cubic As4Pd4Zr3 in P-43m by r²SCAN+rVV10 (remark: without LO-TO splitting) → highest zone-center phonon 238 cm-1
rhombohedral F3KSr in R3c by r2SCAN meta-GGA (remark: without LO-TO splitting) → highest zone-center phonon 396 cm-1
LiBF4 in I-4 by r²SCAN+rVV10 (remark: without LO-TO splitting) → highest zone-center phonon 1047 cm-1
cubic magnesium hexafluorosilicate in Fm-3m by r2SCAN meta-GGA (remark: without LO-TO splitting) → highest zone-center phonon 740 cm-1
triclinic ordered GaSn0.5Si0.5S3 in P1 by r²SCAN+rVV10 (remark: without LO-TO splitting) → highest zone-center phonon 556 cm-1
forsterite (Mg2SiO4) in Pnma by HSE06 hybrid DFT (remark: without LO-TO splitting) → highest zone-center phonon 990 cm-1 [experiment: highest zone-centre phonon = 975 cm⁻¹ (293 K, polarized Raman spectroscopy)]
monoclinic O6PbTeW in Cm by r2SCAN meta-GGA (remark: without LO-TO splitting) → highest zone-center phonon 860 cm-1
HfNF in Pmmn by r²SCAN+D4 (remark: without LO-TO splitting) → highest zone-center phonon 706 cm-1
TaWO5(ClO2) in P-1 by r²SCAN+rVV10 (remark: without LO-TO splitting) → highest zone-center phonon 993 cm-1
orthorhombic FOPbTl in Pmc21 by r²SCAN+rVV10 (remark: without LO-TO splitting) → highest zone-center phonon 498 cm-1
tetragonal tin(II) chloride fluoride in P4/nmm by r²SCAN+rVV10 (remark: without LO-TO splitting) → highest zone-center phonon 291 cm-1
Cs2ZrAs2O6 in P-3m1 by r2SCAN meta-GGA (remark: without LO-TO splitting) → highest zone-center phonon 752 cm-1
PbGeBr2Cl2 in P21 by r²SCAN+rVV10 (remark: without LO-TO splitting) → highest zone-center phonon 303 cm-1
rhombohedral As3Lu2O12Rb3 in R-3c by r2SCAN meta-GGA (remark: without LO-TO splitting) → highest zone-center phonon 921 cm-1
orthorhombic perovskite barium cerate in Pnma by r2SCAN meta-GGA (remark: without LO-TO splitting) → highest zone-center phonon 672 cm-1
tetragonal Ba2O7SrZr2 in I4/mmm by r2SCAN meta-GGA (remark: without LO-TO splitting) → highest zone-center phonon 724 cm-1